crystal, symmetry, system, method, remark, result, observed
In2AlN3, I-4m2, -, GGA-PBEsol, without LO-TO splitting, highest Γ-point phonon frequency 645 cm⁻¹, -
rhombohedral LaAlO3, "R-3c, #167", -0.5% biaxial strain in the (0001) plane, GGA-PBEsol, -, mean phonon thermal conductivity κ_ph at a temperature of 300 K 7.394 W/(m K); phonon thermal conductivity κ_ph in the plane normal to c at 300 K 6.789 W/(m K); κ_ph ∥ c at 300 K 8.604 W/(m K); average lattice thermal conductivity of the isotopically pure crystal at 300 K 7.401 W/(m K), "unstrained LaAlO3 (R-3c): thermal conductivity = 11.5 W/(m K) (295 K, dc heated bar), thermal conductivity = 0.32 W/(cm K) (single crystal, substrate at superconducting YBCO bolometer operating temperature), thermal conductivity = 9 W/(m K) (295 K)"
WCu2Pt, "P4/mmm, #123", -, GGA-PBE, -, E_form 0.31 eV atom⁻¹, -
Fe2SeS3, "Pm, #6", -, GGA-PBEsol, -, "isotropic shear modulus μ (Hill approximation) 125.6 GPa; Hill Young's modulus E_H 299.4 GPa; highest Γ-point phonon frequency of the simulation cell 450.0 cm⁻¹; FeS2–FeSe2 mixing energy (Pnnm endmembers as reference) 24.02 meV per atom; Poisson's ratio ν_H in the Hill approximation 0.191; speed of sound (longitudinal, polycrystalline) 7.552 km/s", -
hcp Hf, "P6_3/mmc, #194", -, revPBE, -, lowest zone-center optical phonon frequency (negative if imaginary) 80.58 cm⁻¹, -
InGaAlP3, "Imm2, #44", -, WC, doubtful, effective mass of electrons 0.36 m_0, -
zinc-blende GaAs, F-43m, +2.25% shear strain between [110] and [001], GGA-PBEsol, without LO-TO splitting, highest Γ-point phonon frequency 270 cm⁻¹, unstrained GaAs (F-43m): highest zone-centre phonon = 269 cm⁻¹ (far-infrared ellipsometry)
HfRh3, "Pm-3m, #221", -, WC, -, density of states N(E) averaged over approximately E_F ± 0.2 eV 0.894 states/eV per atom; mean carrier speed at the Fermi energy 4.305 10⁵ m/s, -
NbRuGe2, "I-4m2, #119", -, GGA-PBEsol, -, volume 15.2 Å^3/atom, -
GeSSe, "P3m1, #156", -, PET-OMat-S+D3(BJ) (machine-learned potential), -, isotropic shear modulus μ (Hill approximation) 16.98 GPa; Hill Young's modulus E_H 44.05 GPa; elastic modulus C11 113.5 GPa; elastic modulus C12 44.69 GPa; elastic modulus C13 16.50 GPa; elastic modulus C33 28.69 GPa, -
MgCdSe2, "R-3m, #166", -, GGA-PBEsol, -, lowest zone-center optical phonon frequency (negative if imaginary) 68.17 cm⁻¹; mean phonon thermal conductivity κ_ph at a temperature of 300 K 1.728 W/(m K); phonon thermal conductivity κ_ph in the plane normal to c at 300 K 1.745 W/(m K); κ_ph ∥ c at 300 K 1.694 W/(m K); average lattice thermal conductivity of the isotopically pure crystal at 300 K 1.738 W/(m K), -
Na2ZnGe, "F-43m, #216", -, GGA-PBEsol, -, "density 4.029 g/cm3; average distance from each atom to its closest neighbor 2.909 angstrom; unit cell dimension a 6.719 angstrom; ⟨d_NN⟩ (Na site, 8-fold coordination) 2.909 angstrom", -
Hf2NbC2N, "P3m1, #156", -, GGA-PBEsol, -, "product of resistivity and electron mean free path in the ab plane 12.34 10⁻¹⁶ Ω m²; bulk resistivity × MFP, c direction 18.36 10⁻¹⁶ Ω m²; Poisson's ratio ν_H in the Hill approximation 0.217; speed of sound (longitudinal, polycrystalline) 6.763 km/s; aggregate shear-wave velocity V_S 4.064 km/s; θ_D from elastic constants 591.2 K", -
MgSc3B8, "P6/mmm, #191", -, GGA-PBEsol, -, density of states N(E) averaged over approximately E_F ± 0.4 eV 0.291 states/eV per atom; isotropic shear modulus μ (Hill approximation) 182.0 GPa; Hill Young's modulus E_H 413.0 GPa; elastic modulus C11 491.7 GPa; elastic modulus C13 62.25 GPa; elastic modulus C33 366.1 GPa, -
ScNi, "Pm-3m, #221", at 12 GPa, PET-OMAD-S (machine-learned potential), -, "speed of sound (longitudinal, polycrystalline) 6.103 km/s; aggregate shear-wave velocity V_S 2.976 km/s; θ_D from elastic constants 414.1 K", -
LiMgP, "F-43m, #216", on the lattice of LiMgAs, GGA-PBEsol, -, "average distance from each atom to its closest neighbor 2.664 angstrom; ⟨d_NN⟩ (P site, 8-fold coordination) 2.664 angstrom", -